{"formula": "Ca₄Bi₂O", "sg": "P2₁/m, no. 11", "xc": "r2SCAN+rVV10", "cell volume per atom [Å^3/atom]": 29}
{"formula": "Li₃MnU₃S₈", "sg": "R3̄m, no. 166", "xc": "r2SCAN", "cell volume per atom [Å^3/atom]": 22}
{"formula": "Pt2NbAl", "sg": "P4/mmm", "xc": "r2SCAN", "cell volume per atom [Å^3/atom]": 15}
{"formula": "CeIr₃B₂", "sg": "P6/mmm, no. 191", "xc": "r2SCAN", "cell volume per atom [Å^3/atom]": 14, "lab value": "volume = 13.48 Å³/atom (diffraction)"}
{"formula": "CaSb₂O₄", "sg": "P4₂/mbc, no. 135", "xc": "r2SCAN", "cell volume per atom [Å^3/atom]": 19}
{"formula": "Sn₃SbTe₂", "sg": "I4mm, no. 107", "xc": "r2SCAN+rVV10", "cell volume per atom [Å^3/atom]": 31}
{"formula": "V₉Ir", "sg": "C2/m, no. 12", "xc": "r2SCAN", "cell volume per atom [Å^3/atom]": 13}
{"formula": "K₂NaCrO₄", "sg": "I4̄, no. 82", "xc": "r2SCAN+U", "cell volume per atom [Å^3/atom]": 16}
{"formula": "Cr₃Mn₅", "sg": "Cmmm, no. 65", "xc": "r2SCAN", "cell volume per atom [Å^3/atom]": 14}
{"formula": "YSc2ZrN4", "sg": "R3m", "xc": "r2SCAN", "cell volume per atom [Å^3/atom]": 12}
{"formula": "ErBe₁₃", "sg": "Fm3̄c, no. 226", "xc": "r2SCAN", "cell volume per atom [Å^3/atom]": 9}
{"formula": "Sc6CP2S3", "sg": "C2/m", "xc": "r2SCAN", "cell volume per atom [Å^3/atom]": 17}
{"formula": "VPd4Cu", "sg": "Pmmm", "xc": "r2SCAN", "cell volume per atom [Å^3/atom]": 14}
{"formula": "Bi₂CoSbO₈", "sg": "Cmmm, no. 65", "xc": "r2SCAN+U", "cell volume per atom [Å^3/atom]": 13}
{"formula": "ScAuZnIn", "sg": "F4̄3m, no. 216", "xc": "r2SCAN", "cell volume per atom [Å^3/atom]": 19}
{"formula": "CaMnGa3", "sg": "I-4m2", "xc": "r2SCAN", "cell volume per atom [Å^3/atom]": 19}
{"formula": "Ta₁₅Ru", "sg": "Pm3̄m, no. 221", "xc": "r2SCAN", "cell volume per atom [Å^3/atom]": 18}
{"formula": "RhBiP", "sg": "P2₁/c, no. 14", "xc": "r2SCAN", "cell volume per atom [Å^3/atom]": 20}
{"formula": "Sc₂Hf₂Zr", "sg": "R3̄m, no. 166", "xc": "r2SCAN", "cell volume per atom [Å^3/atom]": 23}
{"formula": "Tl₃MnCl₅", "sg": "I4/mcm, no. 140", "xc": "r2SCAN+U+rVV10", "cell volume per atom [Å^3/atom]": 28}
{"formula": "La₄Si₄I₃", "sg": "C2/m, no. 12", "xc": "r2SCAN+rVV10", "cell volume per atom [Å^3/atom]": 30}
{"formula": "Tl2AgCuCl6", "sg": "I4/mmm", "xc": "r2SCAN+rVV10", "cell volume per atom [Å^3/atom]": 24}
{"formula": "SrCa₇Mn₇TiO₂₃", "sg": "P1, no. 1", "xc": "r2SCAN+U", "cell volume per atom [Å^3/atom]": 11}
{"formula": "LaPt₃AuB", "sg": "P6/mmm, no. 191", "xc": "r2SCAN", "cell volume per atom [Å^3/atom]": 17}